Calculated properties

| crystal | space group | case | experimental value | functional | mean atomic volume [Å3/atom] |
|---|---|---|---|---|---|
| RuMo$_{2}$Si$_{6}$ (ruthenium molybdenum silicide) | P$\bar{3}$m1 | - | - | r²SCAN | 15 |
| KSn2Cl5 | I4/mcm | - | - | r²SCAN | 28 |
| In2AlN3 | Cmc21 | +2.25% biaxial strain in the (100) plane | - | GGA-PBEsol | 14 |
| Mg2SnSiN4 | C2 | +1.2% biaxial strain in the (001) plane | - | GGA-PBE | 13 |
| Ta3NbO10 | Pmm2 | +2% biaxial strain in the (100) plane | - | GGA-PBE | 13 |
| Co-Pt-Ni compound CoPtNi | Imm2 | uniaxially strained by +0.75% along [100] | - | GGA-PBEsol | 12 |
| GePb$_{4}$C$_{5}$ | R3m | - | - | DFT-LDA | 16 |
| In2PAs | Pm | Pm order with 56% unlike pairs | - | GFN1-xTB (tight binding) | 27 |
| Li$_{3}$CrS$_{4}$ (lithium chromium sulfide) | P$\bar{4}$3m | - | - | GGA-PBEsol | 25 |
| CdO (cadmium oxide) | Fm$\bar{3}$m | at 8 GPa | CdO (Fm-3m) at ambient pressure: volume 12.94 Å³/atom (diffraction) | r²SCAN | 13 |
| BC8 silicon | - | - | volume 18.26 Å³/atom (diffraction) | SCC-DFTB (tight binding) | 19 |
| Cd2BiAsS6 | P-31m | - | - | PET-OMat-S (machine-learned potential) | 26 |
| antiperovskite Cr3GaN | Pm-3m | - | - | r²SCAN | 11 |
| CdZn3S4 | P3m1 | - | - | Stillinger-Weber (force field) | 21 |
| bcc tantalum | - | at 20 GPa | Ta (Im-3m) at ambient pressure: volume 18.06 Å³/atom (diffraction) | CHGNet 0.3.0 (machine-learned potential) | 17 |
| Al$_{3}$InAs$_{4}$ (aluminum indium arsenide) | P$\bar{4}$3m | - | - | GGA-PBE | 25 |
| KZnAs (potassium zinc arsenide) | P6$_{3}$/mmc | - | volume 26.43 Å³/atom (diffraction) | DFT-LDA | 24 |
| NiP2GeSe6 | C2 | - | - | rev-vdW-DF2 | 23 |
| GeZr$_{2}$O$_{6}$ | Immm | - | - | rigid-ion Morse (force field) | 10 |
| Bi$_{3}$P (bismuth phosphide) | Cm | - | - | AM05 | 30 |
| ScTaO$_{4}$ (scandium tantalate) | Pnc2 | uniaxially strained by -0.8% along [001] | - | MACE-MPA-0 (machine-learned potential) | 12 |
| ZrMoN$_{2}$ (zirconium molybdenum nitride) | P$\bar{3}$m1 | - | - | PET-OMat-S (machine-learned potential) | 11 |
| cinnabar-type mercury telluride | - | uniaxially strained by -2.25% along [1$\bar{1}$00] | unstrained HgTe (F-43m): volume 33.70 Å³/atom (diffraction) | PET-OMAD-S+D3(BJ) (machine-learned potential) | 27 |
| Sn7Si3 | Imm2 | +2% biaxial strain in the (001) plane | - | vdW-DF | 28 |
| Ta$_{2}$O$_{5}$ (tantalum pentoxide) | Pbam | - | Ta2O5 (Pmmm): volume 12.73 Å³/atom (diffraction) | DFT-LDA | 16 |
| Mg$_{5}$ZnO$_{6}$ (magnesium zinc oxide) | P$\bar{3}$m1 | - | - | SevenNet-0 (machine-learned potential) | 10 |
| wurtzite cadmium telluride | - | - | CdTe (F-43m): volume 34.01 Å³/atom (diffraction) | GGA-PBE | 36 |
| hexagonal close-packed niobium | - | - | Nb (Im-3m): volume 18.07 Å³/atom (diffraction) | GGA-PBEsol | 18 |
| Pb$_{3}$Sn$_{2}$Se$_{5}$ (lead tin selenide) | C2/m | - | - | SCAN | 28 |
| Al$_{2}$SeS | P3m1 | - | - | r²SCAN+D3(BJ) | 23 |
| Si4C3Ge | P3m1 | - | - | GFN1-xTB (tight binding) | 14 |
| Mn4Hf2Si3Ge | Pma2 | - | - | GGA-PBE | 14 |